We ran PBEsol on ScMn6Al2Ge4 (P-6m2) (spins alternating (10-11) planes) and found that its cell volume per atom is 13.3 A^3/atom.
When CoCu2Al4 (C2/m) is calculated with r²SCAN, the cell volume per atom is 13.2 A^3/atom.
When Ga6AlP6As (R3m) (at 2 GPa) is calculated with PBEsol, the cell volume per atom is 20.0 A^3/atom.
We ran HSE06 on rhombohedral mercury beryllium telluride Hg3BeTe4 (R3m) and found that its cell volume per atom is 32.0 A^3/atom.
When trigonal ordered Cd0.125Mg0.875S0.75Se0.25 (P3m1) is calculated with PET-MAD-S 1.6 (machine-learned potential), the cell volume per atom is 23.9 A^3/atom.
When YTiGe (P4/nmm) is calculated with HSE06, the cell volume per atom is 20.9 A^3/atom. When it is measured, the volume is 20.85 Å³/atom (diffraction).
When Ti3Sb (Cmcm) is calculated with r2SCAN+rVV10, the cell volume per atom is 17.4 A^3/atom. Experiment gives Ti3Sb (Pm-3n) a volume of 17.76 Å³/atom (diffraction).
We ran MACE-MPA-0 (machine-learned potential) on tetragonal Mn-Pt compound Mn3Pt (P-4m2) ((100) plane strained biaxially by +3%) (remark: doubtful) and found that its cell volume per atom is 13.8 A^3/atom. Experiment gives unstrained Mn3Pt (Pm-3m) a volume of 14.08 Å³/atom (diffraction).